Relaxed structures from a DFT study of Co on Ti's site in TiO2 (I41/amd)

They can include metastable forms and reference structures, such as a clean host or a free molecule. Learned potentials proposed many of the starting structures, and made any amorphous part.

A periodic cell (CoO48Ti23, charge -1), relaxed in DD-RSH-CAM with forces of up to 0.14 eV/Å left:
72
Lattice="0 0 9.58 -7.5551 7.5551 0 -9.4438 -1.8888 4.79" pbc="T T T"
Ti -3.718 2.824 1.184
Ti -7.563 6.672 1.209
O -5.677 2.835 1.63
O -9.453 6.61 1.63
O -3.757 2.834 3.143
O -7.551 2.826 3.174
O -11.334 6.596 3.166
O -7.559 6.6 3.174
Ti -5.672 -0.943 3.592
Ti -9.441 2.8 3.644
Ti -5.662 2.84 3.572
Ti -9.449 6.607 3.613
O -5.652 0.948 4.01
O -1.887 0.94 4.011
O -13.218 4.721 4.015
O -9.445 4.701 4.041
O -5.654 4.723 4.016
O -9.443 0.944 4.087
O -9.448 -0.954 5.615
O -5.669 -0.95 5.551
O -13.224 2.838 5.55
O -9.444 2.84 5.616
O -5.665 2.841 5.554
O -9.442 6.62 5.554
Co -9.444 0.944 5.99
Ti -1.895 0.936 5.988
Ti -5.726 0.951 5.976
Ti -13.221 4.721 5.986
Ti -9.435 4.658 5.999
Ti -5.67 4.718 5.986
O -11.342 0.942 6.363
O -7.545 0.949 6.362
O -3.768 0.949 6.421
O -15.105 4.722 6.426
O -11.337 4.727 6.424
O -7.547 4.732 6.421
O -9.444 0.943 7.892
O -5.686 0.937 7.934
O -1.893 0.943 7.964
O -13.221 4.718 7.959
O -9.439 4.724 7.964
O -5.664 4.726 7.955
Ti -11.299 0.943 8.333
Ti -7.588 0.945 8.332
Ti -3.782 0.938 8.364
Ti -15.111 4.728 8.384
Ti -11.333 4.716 8.385
Ti -7.551 4.725 8.403
O -7.563 -0.946 8.803
O -11.318 2.834 8.804
O -7.55 2.837 8.801
O -3.782 2.829 8.8
O -11.336 6.608 8.807
O -7.548 6.631 8.831
O -11.319 0.945 10.327
O -7.575 0.942 10.325
O -3.788 0.936 10.345
O -15.117 4.727 10.348
O -11.333 4.718 10.347
O -7.564 4.712 10.345
Ti -7.573 -0.926 10.778
Ti -11.314 2.812 10.778
Ti -7.548 2.84 10.775
Ti -11.328 6.612 10.776
O -9.443 -0.925 11.232
O -5.671 -0.938 11.209
O -13.218 2.834 11.207
O -9.445 2.82 11.232
O -7.554 -0.935 12.752
O -11.333 2.818 12.751
Ti -9.445 -0.912 13.223
Ti -13.216 2.833 13.169

A periodic cell (CoO48Ti23, charge -2, net moment 3 μB), relaxed in DD-RSH-CAM with forces of up to 0.13 eV/Å left:
72
Lattice="0 0 9.58 -7.5551 7.5551 0 -9.4438 -1.8888 4.79" pbc="T T T"
Ti -3.756 2.833 1.228
Ti -7.556 6.635 1.164
O -5.688 2.836 1.641
O -9.449 6.609 1.615
O -7.57 2.847 3.164
O -3.828 2.833 3.207
O -11.338 6.627 3.162
O -7.551 6.636 3.16
Ti -5.669 -0.936 3.594
Ti -9.44 2.786 3.599
Ti -5.666 2.827 3.597
Ti -9.436 6.61 3.591
O -9.459 0.94 3.86
O -5.691 0.94 4.03
O -1.915 0.958 4.021
O -13.219 4.722 4.018
O -5.683 4.728 4.021
O -9.451 4.769 3.979
O -9.423 -1.037 5.497
O -9.425 2.923 5.496
O -9.446 6.631 5.544
O -5.66 -0.951 5.561
O -13.243 2.842 5.557
O -5.658 2.842 5.569
Co -9.45 0.941 5.996
Ti -5.692 0.95 6.021
Ti -1.892 0.941 5.989
Ti -13.221 4.722 5.987
Ti -9.438 4.693 5.951
Ti -5.667 4.723 5.987
O -3.758 0.949 6.432
O -15.102 4.708 6.418
O -11.339 4.732 6.413
O -7.547 4.74 6.406
O -11.429 0.968 6.477
O -7.462 0.964 6.478
O -9.447 4.687 7.946
O -5.616 0.932 7.998
O -1.875 0.914 7.954
O -13.219 4.718 7.955
O -5.661 4.694 7.953
O -9.447 0.927 8.115
Ti -11.295 0.94 8.378
Ti -7.596 0.946 8.373
Ti -3.778 0.947 8.387
Ti -15.118 4.726 8.381
Ti -11.322 4.716 8.38
Ti -7.563 4.719 8.379
O -7.529 -0.954 8.813
O -11.348 2.841 8.816
O -7.535 2.816 8.811
O -3.747 2.837 8.818
O -11.308 6.603 8.812
O -7.549 6.56 8.771
O -15.101 4.719 10.347
O -11.344 4.727 10.347
O -7.556 4.7 10.334
O -7.541 0.935 10.378
O -3.787 0.939 10.36
O -11.352 0.954 10.379
Ti -7.565 -0.932 10.777
Ti -11.322 2.823 10.78
Ti -7.555 2.835 10.778
Ti -11.33 6.611 10.778
O -9.435 -0.962 11.175
O -5.662 -0.949 11.208
O -13.226 2.847 11.208
O -9.454 2.853 11.177
O -7.546 -0.967 12.739
O -11.342 2.853 12.742
Ti -9.447 -0.907 13.174
Ti -13.219 2.825 13.174

A periodic cell (CoO48Ti23, charge -3), relaxed in DD-RSH-CAM with forces of up to 0.12 eV/Å left:
72
Lattice="0 0 9.58 -7.5551 7.5551 0 -9.4438 -1.8888 4.79" pbc="T T T"
Ti -3.769 2.823 1.234
Ti -7.556 6.631 1.161
O -5.692 2.838 1.641
O -9.448 6.593 1.619
O -3.853 2.829 3.22
O -7.574 2.851 3.165
O -11.334 6.623 3.168
O -7.544 6.626 3.16
Ti -5.672 -0.944 3.592
Ti -9.429 2.75 3.633
Ti -5.658 2.829 3.606
Ti -9.436 6.592 3.596
O -9.439 0.935 3.756
O -5.689 0.927 4.031
O -1.896 0.956 4.015
O -13.212 4.714 4.021
O -5.683 4.725 4.025
O -9.445 4.772 3.973
O -9.44 -1.063 5.495
O -9.444 2.928 5.501
O -9.445 6.628 5.544
O -5.644 -0.965 5.561
O -13.235 2.838 5.563
O -5.651 2.836 5.572
Ti -5.664 0.937 6.021
Ti -1.877 0.94 5.99
Ti -13.215 4.716 5.992
Ti -9.438 4.681 5.954
Ti -5.656 4.729 5.989
Co -9.443 0.944 6.209
O -3.745 0.931 6.426
O -15.097 4.704 6.417
O -11.338 4.727 6.417
O -7.543 4.732 6.407
O -11.454 0.935 6.489
O -7.424 0.929 6.486
O -9.446 4.666 7.949
O -5.581 0.928 8.009
O -1.861 0.911 7.952
O -13.217 4.721 7.957
O -5.654 4.694 7.955
Ti -11.264 0.923 8.344
O -9.439 0.973 8.341
Ti -7.614 0.952 8.34
Ti -3.777 0.935 8.396
Ti -15.117 4.733 8.385
Ti -11.318 4.699 8.39
Ti -7.548 4.723 8.382
O -7.533 -0.96 8.81
O -11.371 2.839 8.816
O -7.502 2.808 8.81
O -3.743 2.835 8.821
O -7.545 6.537 8.756
O -11.293 6.594 8.816
O -15.092 4.712 10.345
O -11.34 4.722 10.349
O -7.557 4.691 10.335
O -11.38 0.947 10.405
O -7.501 0.925 10.407
O -3.794 0.928 10.359
Ti -7.573 -0.914 10.781
Ti -11.306 2.787 10.779
Ti -7.559 2.823 10.777
Ti -11.331 6.59 10.781
O -9.426 -0.97 11.16
O -5.65 -0.966 11.211
O -13.226 2.845 11.212
O -9.454 2.842 11.157
O -7.538 -0.977 12.741
O -11.34 2.844 12.743
Ti -9.449 -0.878 13.216
Ti -13.204 2.818 13.175

A periodic cell (CoO48Ti23, charge -3, net moment 2 μB), relaxed in DD-RSH-CAM with forces of up to 0.22 eV/Å left:
72
Lattice="0 0 9.58 -7.5551 7.5551 0 -9.4438 -1.8888 4.79" pbc="T T T"
Ti -3.768 2.821 1.228
Ti -7.554 6.634 1.18
O -5.7 2.837 1.634
O -9.452 6.614 1.628
O -3.849 2.829 3.196
O -7.574 2.857 3.175
O -11.335 6.611 3.169
O -7.553 6.62 3.169
Ti -5.669 -0.948 3.595
Ti -9.426 2.783 3.608
Ti -5.658 2.825 3.598
Ti -9.434 6.602 3.598
O -9.416 0.942 3.862
O -5.68 0.923 4.017
O -1.915 0.938 4.035
O -13.211 4.708 4.024
O -5.684 4.711 4.037
O -9.446 4.765 3.99
O -9.472 -1.027 5.505
O -9.472 2.918 5.503
O -5.626 -0.969 5.557
O -13.246 2.838 5.567
O -5.635 2.823 5.568
O -9.427 6.61 5.561
Co -9.428 0.942 6.013
Ti -5.679 0.936 6.011
Ti -1.878 0.937 5.985
Ti -13.223 4.716 5.996
Ti -9.44 4.696 5.968
Ti -5.666 4.71 6.001
O -7.431 0.915 6.43
O -3.716 0.931 6.409
O -15.101 4.731 6.427
O -11.337 4.726 6.423
O -7.551 4.704 6.424
O -11.451 0.925 6.456
O -5.545 0.934 7.964
O -1.849 0.924 7.956
O -13.217 4.705 7.96
O -9.451 4.699 7.956
O -5.654 4.696 7.964
O -9.51 0.957 8.094
Ti -11.251 0.933 8.359
Ti -7.538 0.937 8.381
Ti -3.765 0.937 8.381
Ti -15.115 4.725 8.407
Ti -11.323 4.704 8.392
Ti -7.556 4.71 8.402
O -11.368 2.849 8.829
O -3.733 2.836 8.819
O -11.293 6.596 8.82
O -7.538 6.564 8.79
O -7.537 -1.029 8.859
O -7.542 2.887 8.859
O -7.541 0.928 10.417
O -3.805 0.93 10.355
O -11.329 0.95 10.389
O -15.098 4.675 10.386
O -11.343 4.727 10.361
O -7.562 4.736 10.381
Ti -7.569 -0.931 10.779
Ti -11.317 2.806 10.783
Ti -7.558 2.841 10.77
Ti -11.333 6.603 10.782
O -9.421 -0.973 11.18
O -5.655 -0.964 11.213
O -13.22 2.822 11.216
O -9.457 2.854 11.181
O -11.337 2.84 12.748
O -7.537 -0.985 12.756
Ti -9.44 -0.91 13.196
Ti -13.211 2.814 13.178

A periodic cell (CoO48Ti23, charge -3, net moment 2 μB), relaxed in DD-RSH-CAM with forces of up to 0.16 eV/Å left:
72
Lattice="0 0 9.58 -7.5551 7.5551 0 -9.4438 -1.8888 4.79" pbc="T T T"
Ti -3.763 2.83 1.231
Ti -7.564 6.64 1.164
O -5.676 2.832 1.643
O -9.439 6.61 1.612
O -7.562 2.845 3.166
O -3.825 2.835 3.21
O -11.33 6.625 3.165
O -7.544 6.634 3.159
Ti -5.668 -0.948 3.59
Ti -9.443 2.777 3.593
Ti -5.664 2.818 3.594
Ti -9.433 6.606 3.589
O -9.457 0.947 3.86
O -5.686 0.937 4.027
O -1.903 0.957 4.018
O -13.223 4.726 4.018
O -5.681 4.723 4.02
O -9.442 4.773 3.974
O -9.413 -1.031 5.5
O -9.44 2.929 5.498
O -9.45 6.625 5.542
O -5.654 -0.954 5.561
O -13.232 2.842 5.56
O -5.674 2.832 5.573
Co -9.451 0.952 5.986
Ti -5.694 0.952 6.021
Ti -1.889 0.959 5.987
Ti -13.225 4.725 5.988
Ti -9.441 4.705 5.955
Ti -5.67 4.73 5.989
O -3.769 0.945 6.434
O -15.099 4.705 6.415
O -11.344 4.735 6.415
O -7.558 4.739 6.408
O -11.427 0.934 6.477
O -7.471 0.915 6.476
O -5.632 0.949 7.998
O -1.882 0.93 7.962
O -13.226 4.724 7.957
O -9.457 4.702 7.951
O -5.669 4.709 7.958
O -9.447 0.96 8.115
Ti -11.276 0.939 8.379
Ti -7.572 0.943 8.376
Ti -3.763 0.942 8.384
Ti -15.11 4.722 8.385
Ti -11.312 4.712 8.384
Ti -7.55 4.71 8.379
O -7.535 -0.955 8.811
O -11.359 2.842 8.81
O -7.538 2.821 8.803
O -3.759 2.84 8.815
O -11.32 6.608 8.806
O -7.56 6.571 8.766
O -15.101 4.71 10.348
O -11.335 4.731 10.348
O -7.55 4.708 10.331
O -11.348 0.945 10.38
O -7.534 0.939 10.376
O -3.789 0.943 10.358
Ti -7.57 -0.927 10.779
Ti -11.336 2.835 10.78
Ti -7.571 2.835 10.779
Ti -11.342 6.615 10.777
O -9.44 -0.965 11.18
O -5.653 -0.959 11.208
O -13.233 2.839 11.208
O -9.441 2.848 11.176
O -7.544 -0.965 12.745
O -11.34 2.857 12.744
Ti -9.441 -0.926 13.176
Ti -13.213 2.814 13.17

A periodic cell (CoO48Ti23, charge -1, net moment 2 μB), relaxed in DD-RSH-CAM with forces of up to 0.18 eV/Å left:
72
Lattice="0 0 9.58 -7.5551 7.5551 0 -9.4438 -1.8888 4.79" pbc="T T T"
Ti -3.762 2.829 1.197
Ti -7.558 6.628 1.198
O -5.694 2.828 1.638
O -9.454 6.608 1.625
O -7.57 2.822 3.178
O -3.796 2.836 3.173
O -11.333 6.615 3.164
O -7.557 6.612 3.169
Ti -5.667 -0.94 3.592
Ti -9.448 2.837 3.634
Ti -5.68 2.834 3.586
Ti -9.444 6.624 3.601
O -5.667 0.946 4.018
O -1.889 0.958 4.009
O -13.218 4.722 4.017
O -9.451 4.737 4.011
O -5.672 4.722 4.021
O -9.457 0.94 4.095
O -9.437 6.637 5.546
O -9.437 -1.017 5.563
O -5.664 -0.949 5.553
O -13.238 2.841 5.552
O -5.66 2.846 5.56
O -9.428 2.904 5.561
Co -9.447 0.941 5.988
Ti -1.886 0.947 5.99
Ti -5.685 0.953 5.989
Ti -13.221 4.722 5.987
Ti -9.436 4.702 5.987
Ti -5.663 4.725 5.989
O -11.406 0.957 6.413
O -7.485 0.967 6.414
O -3.753 0.958 6.428
O -15.103 4.711 6.423
O -11.338 4.734 6.421
O -7.545 4.738 6.416
O -9.445 0.925 7.88
O -5.648 0.93 7.963
O -1.874 0.94 7.969
O -13.219 4.717 7.96
O -9.44 4.711 7.958
O -5.664 4.706 7.954
Ti -11.34 0.948 8.34
Ti -7.55 0.938 8.338
Ti -3.764 0.942 8.375
Ti -15.113 4.723 8.382
Ti -11.329 4.719 8.382
Ti -7.555 4.706 8.389
O -7.556 -0.948 8.801
O -11.319 2.833 8.802
O -7.555 2.816 8.797
O -3.77 2.829 8.807
O -11.319 6.608 8.812
O -7.543 6.591 8.803
O -7.574 0.939 10.336
O -3.788 0.935 10.35
O -11.322 0.951 10.338
O -15.112 4.729 10.347
O -11.336 4.717 10.347
O -7.569 4.696 10.337
Ti -7.567 -0.931 10.778
Ti -11.319 2.818 10.779
Ti -7.559 2.83 10.777
Ti -11.334 6.607 10.779
O -9.439 -0.926 11.218
O -5.673 -0.939 11.207
O -13.216 2.838 11.207
O -9.451 2.821 11.217
O -7.552 -0.938 12.752
O -11.334 2.821 12.753
Ti -9.44 -0.953 13.212
Ti -13.22 2.83 13.172

A periodic cell (CoO48Ti23, charge -1, net moment 4 μB), relaxed in DD-RSH-CAM:
72
Lattice="0 0 9.58 -7.5551 7.5551 0 -9.4438 -1.8888 4.79" pbc="T T T"
Ti -3.754 2.829 1.207
Ti -7.558 6.635 1.188
O -5.683 2.833 1.638
O -9.451 6.607 1.623
O -7.565 2.83 3.169
O -3.796 2.833 3.183
O -11.335 6.617 3.164
O -7.555 6.619 3.162
Ti -5.667 -0.941 3.593
Ti -9.446 2.831 3.615
Ti -5.674 2.833 3.589
Ti -9.442 6.619 3.596
O -9.441 0.944 4.04
O -5.673 0.944 4.024
O -1.889 0.954 4.016
O -13.218 4.72 4.018
O -9.445 4.739 4.002
O -5.673 4.724 4.021
O -9.446 -1.007 5.545
O -9.447 2.895 5.545
O -9.443 6.627 5.547
O -5.662 -0.95 5.555
O -13.234 2.839 5.556
O -5.664 2.84 5.562
Co -9.446 0.946 5.987
Ti -5.69 0.947 5.997
Ti -1.891 0.942 5.989
Ti -13.221 4.721 5.987
Ti -9.44 4.698 5.978
Ti -5.666 4.722 5.988
O -11.395 0.949 6.43
O -7.493 0.946 6.43
O -3.762 0.953 6.428
O -15.105 4.716 6.42
O -11.338 4.735 6.419
O -7.549 4.735 6.413
O -9.443 0.941 7.935
O -5.647 0.935 7.972
O -1.878 0.939 7.96
O -13.22 4.718 7.958
O -9.442 4.705 7.952
O -5.663 4.705 7.954
Ti -11.33 0.947 8.359
Ti -7.557 0.941 8.358
Ti -3.769 0.943 8.379
Ti -15.113 4.723 8.382
Ti -11.331 4.72 8.382
Ti -7.556 4.713 8.385
O -7.552 -0.949 8.809
O -11.327 2.835 8.809
O -7.548 2.821 8.805
O -3.763 2.831 8.814
O -11.316 6.607 8.811
O -7.545 6.591 8.793
O -11.33 0.949 10.35
O -7.565 0.94 10.35
O -15.112 4.724 10.347
O -11.339 4.721 10.347
O -7.564 4.706 10.336
O -3.789 0.938 10.352
Ti -7.564 -0.935 10.778
Ti -11.323 2.823 10.778
Ti -7.553 2.835 10.777
Ti -11.332 6.609 10.779
O -9.44 -0.935 11.206
O -5.668 -0.942 11.208
O -13.221 2.839 11.208
O -9.449 2.831 11.205
O -7.551 -0.947 12.746
O -11.336 2.827 12.746
Ti -9.441 -0.944 13.196
Ti -13.221 2.83 13.173

A periodic cell (CoO48Ti23, charge +1, net moment 4 μB), relaxed in DD-RSH-CAM with forces of up to 0.21 eV/Å left:
72
Lattice="0 0 9.58 -7.5551 7.5551 0 -9.4438 -1.8888 4.79" pbc="T T T"
Ti -3.779 2.835 1.172
Ti -7.553 6.602 1.222
O -5.696 2.842 1.644
O -9.444 6.619 1.627
O -7.598 2.793 3.181
O -3.844 2.835 3.201
O -11.327 6.639 3.168
O -7.555 6.627 3.157
Ti -5.65 -0.95 3.595
Ti -5.741 2.836 3.605
Ti -9.479 3.006 3.574
Ti -9.446 6.68 3.587
O -9.442 0.944 3.879
O -5.687 0.943 4.031
O -1.859 0.977 4.01
O -13.217 4.721 4.013
O -5.703 4.722 4.018
O -9.449 4.769 4.003
O -9.435 -0.939 5.514
O -9.456 2.829 5.515
O -5.649 -0.951 5.555
O -13.247 2.84 5.556
O -5.663 2.84 5.561
O -9.447 6.62 5.552
Co -9.443 0.942 5.957
Ti -5.664 0.94 5.962
Ti -1.88 0.962 5.99
Ti -13.22 4.72 5.988
Ti -9.445 4.727 6.013
Ti -5.66 4.722 5.987
O -3.749 0.939 6.433
O -15.11 4.724 6.417
O -11.334 4.727 6.417
O -7.556 4.721 6.418
O -7.494 0.937 6.464
O -11.395 0.955 6.464
O -9.443 4.696 7.947
O -5.6 0.936 7.991
O -1.845 0.976 7.971
O -13.221 4.718 7.96
O -5.671 4.686 7.959
O -9.444 0.943 8.059
Ti -7.37 0.915 8.39
Ti -3.704 0.943 8.394
Ti -11.518 0.974 8.389
Ti -15.108 4.71 8.38
Ti -11.337 4.734 8.381
Ti -7.555 4.654 8.376
O -7.567 -0.936 8.798
O -11.313 2.823 8.799
O -7.578 2.8 8.8
O -3.749 2.833 8.821
O -11.288 6.609 8.808
O -7.546 6.562 8.793
O -15.099 4.727 10.341
O -11.351 4.718 10.34
O -7.556 4.713 10.343
O -7.521 0.939 10.367
O -3.787 0.938 10.351
O -11.373 0.951 10.367
Ti -7.554 -0.944 10.777
Ti -11.33 2.829 10.777
Ti -7.562 2.813 10.78
Ti -11.336 6.607 10.776
O -9.432 -0.981 11.192
O -5.665 -0.957 11.211
O -13.225 2.853 11.213
O -9.457 2.877 11.191
O -7.556 -0.932 12.755
O -11.33 2.812 12.755
Ti -9.41 -1.118 13.153
Ti -13.239 2.839 13.175

A periodic cell (CoO48Ti23, charge +3, net moment 4 μB), relaxed in DD-RSH-CAM with forces of up to 0.14 eV/Å left:
72
Lattice="0 0 9.58 -7.5551 7.5551 0 -9.4438 -1.8888 4.79" pbc="T T T"
Ti -3.791 2.845 1.154
Ti -7.545 6.6 1.236
O -5.69 2.854 1.635
O -9.448 6.604 1.631
O -7.6 2.756 3.183
O -3.814 2.852 3.177
O -11.322 6.611 3.168
O -7.559 6.596 3.158
Ti -9.495 3.021 3.461
Ti -5.654 -0.965 3.59
Ti -5.734 2.822 3.596
Ti -9.454 6.684 3.563
O -5.579 0.94 3.998
O -1.836 0.982 3.994
O -13.225 4.72 4.016
O -5.696 4.703 4.025
O -9.506 1.002 4.066
O -9.452 4.731 4.074
O -9.441 -0.976 5.55
O -13.243 2.838 5.549
O -5.682 -0.936 5.566
O -5.714 2.805 5.564
O -9.43 6.677 5.569
O -9.453 2.808 5.783
Ti -5.47 0.928 5.906
Co -9.512 0.884 5.995
Ti -1.8 1.034 5.988
Ti -13.232 4.71 5.988
Ti -5.687 4.698 5.986
Ti -9.461 4.922 6.071
O -7.579 0.882 6.2
O -11.356 0.954 6.421
O -3.713 0.96 6.406
O -15.107 4.706 6.426
O -11.326 4.715 6.409
O -7.584 4.673 6.41
O -9.386 0.898 7.916
O -5.653 0.935 7.903
O -1.853 0.99 7.979
O -13.223 4.71 7.958
O -5.684 4.69 7.95
O -9.449 4.803 7.978
Ti -3.706 0.936 8.411
Ti -11.503 0.976 8.361
Ti -15.104 4.683 8.38
Ti -11.354 4.739 8.386
Ti -7.565 4.652 8.378
Ti -7.364 0.889 8.515
O -7.585 -0.949 8.795
O -11.292 2.827 8.791
O -7.619 2.784 8.789
O -3.783 2.83 8.814
O -11.326 6.621 8.807
O -7.531 6.569 8.79
O -3.79 0.943 10.344
O -11.337 0.971 10.342
O -11.37 4.72 10.338
O -7.543 4.696 10.337
O -7.472 0.931 10.358
O -15.123 4.707 10.357
Ti -7.536 -1.005 10.805
Ti -11.387 2.854 10.752
Ti -7.532 2.853 10.776
Ti -11.337 6.607 10.778
O -5.67 -0.973 11.218
O -9.42 -0.939 11.214
O -13.237 2.826 11.2
O -9.457 2.924 11.198
O -7.561 -0.914 12.766
O -11.333 2.8 12.759
Ti -9.416 -1.117 13.199
Ti -13.259 2.843 13.171

A periodic cell (CoO48Ti23, charge +3, net moment 8 μB), relaxed in DD-RSH-CAM with forces of up to 0.24 eV/Å left:
72
Lattice="0 0 9.58 -7.5551 7.5551 0 -9.4438 -1.8888 4.79" pbc="T T T"
Ti -3.81 2.847 1.166
Ti -7.54 6.588 1.226
O -5.684 2.857 1.634
O -9.44 6.616 1.625
O -7.59 2.773 3.175
O -3.828 2.849 3.199
O -11.318 6.619 3.168
O -7.553 6.605 3.152
Ti -9.484 3.019 3.441
Ti -5.649 -0.964 3.591
Ti -5.732 2.819 3.61
Ti -9.447 6.678 3.56
O -9.482 0.997 3.918
O -5.605 0.937 4.009
O -1.843 0.984 4.006
O -13.217 4.718 4.019
O -9.451 4.748 4.05
O -5.697 4.705 4.028
O -9.43 -0.989 5.5
O -5.691 -0.938 5.572
O -13.235 2.832 5.558
O -5.717 2.806 5.571
O -9.434 6.67 5.564
O -9.435 2.831 5.697
Ti -5.487 0.925 5.927
Co -9.584 0.834 6
Ti -1.808 1.022 5.99
Ti -13.229 4.712 5.989
Ti -5.684 4.701 5.987
Ti -9.461 4.907 6.049
O -7.589 0.929 6.264
O -3.723 0.954 6.407
O -15.107 4.706 6.42
O -11.327 4.709 6.404
O -7.581 4.673 6.404
O -11.361 0.955 6.47
O -5.648 0.932 7.92
O -5.68 4.684 7.949
O -1.852 0.985 7.97
O -13.222 4.714 7.957
O -9.451 4.778 7.966
O -9.398 0.899 8.057
Ti -3.714 0.938 8.412
Ti -11.517 0.977 8.417
Ti -15.105 4.682 8.377
Ti -11.35 4.742 8.384
Ti -7.567 4.654 8.366
Ti -7.374 0.895 8.538
O -7.579 -0.949 8.796
O -11.312 2.833 8.805
O -7.608 2.791 8.795
O -3.776 2.833 8.822
O -11.321 6.624 8.807
O -7.533 6.554 8.769
O -3.781 0.951 10.348
O -11.366 4.731 10.34
O -7.535 4.701 10.336
O -7.456 0.934 10.373
O -11.36 0.972 10.368
O -15.109 4.708 10.354
Ti -7.526 -1.008 10.798
Ti -11.388 2.867 10.76
Ti -7.527 2.862 10.776
Ti -11.331 6.613 10.779
O -9.418 -0.96 11.189
O -5.659 -0.97 11.216
O -13.234 2.839 11.205
O -9.454 2.94 11.182
O -7.552 -0.937 12.751
O -11.33 2.804 12.759
Ti -9.411 -1.13 13.154
Ti -13.257 2.839 13.176

A periodic cell (CoO48Ti23, net moment 3 μB), relaxed in DD-RSH-CAM:
72
Lattice="0 0 9.58 -7.5551 7.5551 0 -9.4438 -1.8888 4.79" pbc="T T T"
Ti -3.76 2.831 1.207
Ti -7.554 6.618 1.226
O -5.687 2.834 1.645
O -9.447 6.628 1.63
O -7.582 2.799 3.181
O -3.795 2.834 3.182
O -11.336 6.627 3.167
O -7.556 6.636 3.159
Ti -5.665 -0.938 3.601
Ti -5.657 2.824 3.596
Ti -9.448 3.005 3.57
Ti -9.458 6.686 3.595
O -9.443 0.944 3.873
O -5.667 0.942 4.026
O -1.896 0.962 4.024
O -13.217 4.721 4.017
O -5.684 4.72 4.019
O -9.44 4.774 3.996
O -9.441 -0.96 5.505
O -9.449 2.849 5.506
O -5.654 -0.95 5.56
O -13.242 2.839 5.559
O -5.65 2.837 5.564
O -9.454 6.615 5.559
Co -9.445 0.944 6.018
Ti -5.684 0.945 5.999
Ti -1.892 0.956 6.004
Ti -13.221 4.721 5.984
Ti -9.444 4.713 6.016
Ti -5.658 4.718 5.987
O -7.504 0.944 6.424
O -3.757 0.948 6.434
O -11.385 0.951 6.424
O -15.109 4.727 6.422
O -11.334 4.722 6.422
O -7.553 4.71 6.42
O -9.442 4.688 7.949
O -9.444 0.94 7.977
O -5.647 0.935 7.971
O -1.861 0.971 7.97
O -13.221 4.718 7.958
O -5.662 4.698 7.957
Ti -7.567 0.918 8.363
Ti -11.323 0.971 8.364
Ti -3.788 0.953 8.385
Ti -7.541 4.646 8.385
Ti -15.102 4.713 8.391
Ti -11.342 4.731 8.391
O -7.541 -0.95 8.814
O -11.337 2.837 8.814
O -7.541 2.813 8.814
O -3.769 2.833 8.816
O -11.306 6.611 8.809
O -7.553 6.557 8.786
O -15.102 4.716 10.349
O -11.349 4.729 10.348
O -7.55 4.717 10.348
O -7.582 0.939 10.36
O -3.801 0.941 10.353
O -11.313 0.951 10.359
Ti -7.557 -0.935 10.776
Ti -11.329 2.823 10.777
Ti -7.551 2.819 10.793
Ti -11.339 6.612 10.777
O -9.437 -1.006 11.186
O -5.672 -0.945 11.215
O -13.217 2.839 11.216
O -9.451 2.9 11.186
O -7.565 -0.925 12.759
O -11.321 2.808 12.758
Ti -9.44 -1.117 13.149
Ti -13.222 2.827 13.181

A periodic cell (CoO48Ti23, net moment 5 μB), relaxed in DD-RSH-CAM with forces of up to 0.11 eV/Å left:
72
Lattice="0 0 9.58 -7.5551 7.5551 0 -9.4438 -1.8888 4.79" pbc="T T T"
Ti -3.763 2.828 1.183
Ti -7.555 6.621 1.211
O -5.667 2.842 1.624
O -9.444 6.617 1.631
O -7.553 2.824 3.163
O -3.767 2.826 3.151
O -11.332 6.603 3.164
O -7.556 6.6 3.171
Ti -5.668 -0.945 3.589
Ti -9.443 2.841 3.599
Ti -5.661 2.836 3.583
Ti -9.447 6.614 3.605
O -5.657 0.946 4.015
O -1.883 0.943 4.02
O -13.216 4.721 4.019
O -9.438 4.71 4.032
O -5.659 4.722 4.018
O -9.441 0.943 4.053
O -9.45 -0.934 5.572
O -5.673 -0.945 5.554
O -13.224 2.833 5.554
O -9.447 2.825 5.57
O -5.672 2.833 5.554
O -9.453 6.609 5.561
Co -9.444 0.936 5.977
Ti -5.68 0.944 5.973
Ti -1.895 0.94 5.987
Ti -13.22 4.72 5.987
Ti -9.441 4.703 6
Ti -5.667 4.721 5.987
O -11.324 0.95 6.406
O -7.564 0.95 6.407
O -3.777 0.948 6.414
O -15.11 4.73 6.422
O -11.334 4.722 6.421
O -7.556 4.728 6.422
O -9.443 0.939 7.925
O -5.675 0.939 7.941
O -1.89 0.941 7.952
O -13.221 4.716 7.955
O -9.442 4.717 7.96
O -5.666 4.717 7.955
Ti -11.329 0.947 8.376
Ti -7.56 0.944 8.374
Ti -3.785 0.944 8.374
Ti -15.109 4.723 8.388
Ti -11.336 4.725 8.388
Ti -7.555 4.722 8.394
O -7.553 -0.94 8.812
O -11.325 2.828 8.812
O -7.55 2.834 8.811
O -3.775 2.831 8.804
O -11.328 6.61 8.808
O -7.551 6.622 8.822
O -11.334 0.944 10.346
O -7.563 0.945 10.347
O -3.783 0.945 10.344
O -15.113 4.721 10.35
O -11.337 4.723 10.35
O -7.558 4.725 10.351
Ti -7.553 -0.941 10.778
Ti -11.329 2.826 10.778
Ti -7.548 2.832 10.78
Ti -11.328 6.608 10.777
O -9.443 -0.941 11.215
O -5.665 -0.94 11.205
O -13.222 2.839 11.205
O -9.445 2.841 11.215
O -7.556 -0.944 12.744
O -11.33 2.822 12.745
Ti -9.446 -0.952 13.174
Ti -13.222 2.837 13.169
